Task: estimate the DFT-PBEsol result for Au3Cu (space group Pm-3m).
Answer: lattice parameter along the a axis 3.973 Å, crystal density 17.33 g/cm^3, mean NN distance 2.809 Å and minimum interatomic distance 2.809 Å
In experiments on it, a = 3.965 Å (diffraction).